DFT results

Cu2Sb-type MnAlGe (P4/nmm) by LDA → DOS within ~0.2 eV of EF 0.630 states/eV per atom, DOS spin polarization near EF -23.46 %, largest on-site spin moment 2.092 μ_B [expt.: ordered moment = 1.4 μB (powder, for Mn, neutron diffraction)]
FeB-type TiSi (Pnma), (010) surface, 3.6 Å film by PBE → DOS within ~0.2 eV of EF 0.812 states/eV per atom
(101̄0)-oriented AlCu surface (R3̄m), 4.8 Å film by PBEsol → DOS within ~0.2 eV of EF 0.459 states/eV per atom
Al, (110)-oriented slab, about 10 Å thick by r²SCAN → DOS within ~0.2 eV of EF 0.476 states/eV per atom
TiSnS2Se2 (P2/m), sheet, 1 layer by PBE+D3(BJ) → DOS within ~0.2 eV of EF 0.175 states/eV per atom
In (P63/mmc), (10-10) surface, 8.7 Å film by PBEsol → DOS within ~0.2 eV of EF 0.494 states/eV per atom
TaTiRu₂ (P4/mmm) by PBE → DOS within ~0.2 eV of EF 0.760 states/eV per atom, mean Fermi velocity ⟨vF⟩ 3.183 10⁵ m/s
wilkmanite (Ni3Se4) (C2/m), (001) surface, 15.8 Å film by PBEsol → DOS within ~0.2 eV of EF 0.641 states/eV per atom